Calculated properties

Task: estimate the r2SCAN meta-GGA result for CuNiSe2 [#2].
Answer: distance between the nearest copper and selenium atoms 2.35 Å and distance between the nearest nickel and selenium atoms 2.36 Å

Task: estimate the r2SCAN meta-GGA result for Li2LaTa2O7 [I4/mmm].
Answer: density of states at the Fermi energy including spin-orbit interaction 0.11 per eV per atom and cohesive energy with SOC 6.53 eV per atom

Q: What does HSE06 hybrid DFT give for AgCd2WO6 [#12]?
A: The calculated direct band gap is 2.01 eV and the calculated band-gap energy (incl. SOC) is 1.87 eV.

Task: estimate the r2SCAN+rVV10 result for Cs2CaIBr3 [#71].
Answer: formation enthalpy -2.06 eV per atom

Task: estimate the r2SCAN meta-GGA result for Sc3Ir2Zn [Cmmm].
Answer: volume per atom 17.1 Å³/atom

Task: estimate the r2SCAN+U+rVV10 result for CsTl2CuBr5 [#97].
Answer: distance between the nearest copper and bromine atoms 2.39 Å, distance between the nearest thallium and bromine atoms 3.24 Å and distance between the nearest cesium and bromine atoms 3.61 Å

Task: estimate the r2SCAN+rVV10 result for Tl2YbP2S7 [#12].
Answer: E_hull 0.0 meV atom⁻¹, cohesion energy 3.77 eV per atom, mass density 4.89 g/cm³ and heat of formation with spin-orbit effects included -0.782 eV per atom

Q: What does r2SCAN meta-GGA give for MgZrNi2 [P4/mmm]?
A: The average interband contribution to Im(ε) in the 800–2500 nm range is 22.

Q: What does r2SCAN meta-GGA give for BaZnInGa2 [Imm2]?
A: The distance between the nearest zinc and gallium atoms is 2.58 Å, the distance between the nearest zinc and indium atoms is 2.74 Å and the distance between the nearest barium and gallium atoms is 3.48 Å.

Q: What does r2SCAN meta-GGA give for NaTlRhF6 [#102]?
A: The calculated energy gap is 0.00 eV.

Q: What does r2SCAN+rVV10 give for NpSb [P4/mmm]?
A: The occupation n_6d per Np atom is 2.4, the occupation n_5f per Np atom is 4.1, the band center ε_5f − EF of occupied Np states is -1.38 eV, the occupation n_5s per Sb atom is 1.5, the band center ε_5s − EF of occupied Sb states is -9.55 eV and the occupation n_5p per Sb atom is 3.3.

Q: What does r2SCAN + spin-orbit coupling give for CuFeCr4S8 [#216]?
A: The magnetization due to electron spin is 0.34 T.
Experiment gives Fe0.5Cu0.5Cr2S4 (alloy, cation-ordered spinel, F-43m) a saturation moment per atom of 0.247 μB (298 K, room temperature, not low-temperature saturation, vibrating sample magnetometer).

Task: estimate the r2SCAN meta-GGA result for CuAu3Al2 [C2/m].
Answer: interband part of Im ε(ω) at a photon energy of 0.5 eV 100, interband part of Im ε(ω) at a photon energy of 0.75 eV 60, interband part of Im ε(ω) at a photon energy of 1 eV 37, interband part of Im ε(ω) at a photon energy of 1.25 eV 32, interband part of Im ε(ω) at a photon energy of 1.5 eV 27 and interband part of Im ε(ω) at a photon energy of 2 eV 19

Q: What does HSE06 hybrid DFT give for KGeH3 [#62]?
A: The calculated direct band gap is 3.74 eV and the calculated band-gap energy (incl. SOC) is 3.73 eV.

Q: What does HSE06 hybrid DFT give for Ba2CaO2F2 [#139]?
A: The calculated direct band gap is 4.28 eV and the calculated band-gap energy (incl. SOC) is 4.27 eV.

Task: estimate the r2SCAN+rVV10 result for Tl3PrY2Se6 [C2/m].
Answer: CBM effective mass 0.80 m_e

Q: What does r2SCAN meta-GGA give for SrCoNiSi2 [#119]?
A: The formation enthalpy is -0.51 eV per atom.

Task: estimate the r2SCAN meta-GGA result for CuAu2F12 [#15].
Answer: distance between the nearest gold and fluorine atoms 1.88 Å and distance between the nearest copper and fluorine atoms 1.92 Å

Q: What does r2SCAN+rVV10 give for AuAlSe2 [#84]?
A: The bulk modulus B is 19 GPa.

Q: What does r2SCAN+rVV10 give for RbLi2YCl6 [#148]?
A: The energy offset between the first and second valence bands is 0.00 eV.

Task: estimate the r2SCAN meta-GGA result for ordered Ba0.5Sr0.5 [#65].
Answer: unscreened plasma energy of the conduction electrons 2.17 eV, lowest of the three principal unscreened plasma energies 1.99 eV, energy of the lowest plasmon mode 7.16 eV, −ε′/ε″ (633 nm) 0.72, percentage of solar radiation absorbed by an opaque slab 43 % and luminous transmittance T_lum for a 10 nm thin film 55 %

Task: estimate the r2SCAN+rVV10 result for AlTaS4 [#10].
Answer: calculated direct band gap 0.17 eV and calculated band-gap energy (incl. SOC) 0.15 eV

Task: estimate the HSE06 hybrid DFT result for ZnAl2Se4 [#121].
Answer: calculated energy gap 3.08 eV
Experimentally, ZnAl2Se4 (I-4) has a band gap of 3.52 eV (13 K, optical energy gap).

Task: estimate the r2SCAN meta-GGA result for Mg6RhPt5 [Cmmm] (remark: metallic, and in good metals electrons carry most of the heat).
Answer: ratio of bulk modulus to shear modulus 2.94, longitudinal speed of sound 4.15 km/s, transverse wave speed cT 2.01 km/s, mean acoustic wave velocity 2.25 km/s, Debye temperature 270 K and minimum phonon thermal conductivity 0.74 W/mK